Computed values

| Crystal | Symmetry | experimental value | Theory | Formation energy [eV/atom] |
|---|---|---|---|---|
| Mg2SiO4 | Fd-3m | formation enthalpy = -2127 kJ/mol (ringwoodite, 298 K) | DFT (r2SCAN) | -3.02 |
| Mn11ScGe11BO36 | P1 | - | hybrid DFT (HSE06) | -1.94 |
| Al2MnNiO6 | R3 | - | r2SCAN+U | -2.50 |
| Cd4Mg13Tl2Te18 | Pmm2 | - | DFT (r2SCAN) | -0.86 |
| RuSb2 | Pa-3 | RuSb2 (Pnnm): formation enthalpy = -50.4 kJ/mol (give or take 0.016, by direct synthesis calorimetry) | DFT (r2SCAN) | 0.05 |
| CuSrAs | P63/mmc | - | DFT (r2SCAN) | -0.94 |
| Al7Fe9Nb8 | R-3m | - | DFT (r2SCAN) | -0.27 |
| BaSi2S5 | R-3c | - | DFT (r2SCAN) | -1.29 |
| Be2Ni5Ta | P4/nmm | - | DFT (r2SCAN) | -0.40 |
| LuLa2LiSi2O8F2 | P-1 | - | DFT (r2SCAN) | -3.55 |
| Zn2CdGeAs2S2 | I-4m2 | - | DFT (r2SCAN) | -0.55 |
| LiNb12C9O6 | C2/m | - | DFT (r2SCAN) | -1.29 |
| CsBa2ReO6 | P21/c | - | DFT (r2SCAN) | -2.40 |
| Zn17Cd18RaSe35S | Cm | - | HSEsol | -0.80 |
| ZnGeO3 | C2/m | - | DFT (PBEsol) | -1.59 |
| Li2ThTe3 | Fddd | - | DFT (r2SCAN) | -1.31 |
| V2U2CuCsO12 | Pc | - | DFT (r2SCAN) | -2.71 |
| CsTa5W4Si18N36 | P-6 | - | DFT (PBEsol) | -1.14 |
| Na2SiAs2 | Ibam | - | r2SCAN+rVV10 | -0.47 |
| AsTe2 | C2/m | - | r2SCAN+rVV10 | 0.03 |
| Zn3PbLi2O6 | P31m | - | r2SCAN+rVV10 | -1.61 |
| Pd16Y6Si7 | Fm-3m | - | DFT (r2SCAN) | -0.91 |
| FeW18S35 | P3m1 | - | r2SCAN+rVV10 | -0.84 |
| AlLa2BaO4N | I4/mcm | - | r2SCAN+rVV10 | -3.02 |
| Al2La | I41/amd | Al2La (Fd-3m): formation enthalpy = -36 kcal/mol (298 K) | DFT (r2SCAN) | -0.50 |
| behierite (TaBO4) | - | - | r2SCANh | -2.95 |
| alpha-Fe2O3 | - | formation enthalpy = -196.5 kcal/mol (α, 298 K) | r2SCAN+U+rVV10 | -1.72 |
| NiZnNa2O4 | C2/c | - | DFT (r2SCAN) | -1.46 |
| Co3Fe5 | Im-3m | - | DFT (r2SCAN) | -0.18 |
| ZnS | Pnma | ZnS (phase not stated): formation enthalpy = -206 kJ/mol (298 K) | rev-vdW-DF2 | -0.73 |
| InSb3O14P2 | R-3m | - | rev-vdW-DF2 | -1.73 |
| NbTaTi2HfC5 | Imm2 | - | DFT (r2SCAN) | -0.89 |